Crystal & Space group & Case & Method & Computed smallest direct gap [eV] & measured \\
\hline
monoclinic HZO & P21 & (100) slab, film thickness 10.1 Å & HSE06@PBE & 5.268 & - \\
trigonal AlIn5N6 (aluminum indium nitride) & P31m & (10-10) slab, film thickness 10.5 Å & HSE06@PBE & 1.340 & - \\
orthorhombic CdAs (cadmium arsenide) & Pbca & (010) slab, film thickness 7.8 Å & PBEsol & 0.671 & - \\
layered hexagonal aluminum nitride & P63/mmc & - & HSE06@PBE & 4.467 & AlN (F-43m): smallest direct gap = 5.93 eV (film, spectroscopic ellipsometry) \\
1T-tin diselenide & P-3m1 & freestanding sheet, 3-layer & RPBE+D3 & 1.004 & bulk SnSe2 (CdI2 type, P-3m1): smallest direct gap = 1.62 eV (single crystal, 300 K, forbidden direct transitions, optical absorption edge) \\
monoclinic SnGeBi4Se8 & Cm & freestanding sheet, 1L & HSE06 & 0.510 & - \\
hexagonal GeSb2Te4 & R-3m & - & rev-vdW-DF2 & 0.254 & - \\
monoclinic MgCd3S2Se2 & Cm & - & PBEsol & 0.935 & - \\
monoclinic Sn4S7Se & Cm & freestanding sheet, 2-layer & r2SCAN+rVV10 & 1.402 & - \\
hexagonal yttrium oxide & P-3m1 & (0001) slab, film thickness 5.9 Å & HSE06@PBE & 5.707 & bulk Y2O3 (Ia-3): optical gap = 5.61 eV (polycrystal, Tauc analysis of the UV absorption edge) \\
In2AlAs3 & I-4m2 & - & HSEsol & 0.984 & - \\
lonsdaleite (C) & P63/mmc & (10-11) surface, 6.8 Å film, hydrogen-capped & PBE0@PBE & 4.057 & bulk C (diamond, Fd-3m): smallest direct gap = 7.4 eV (298 K) \\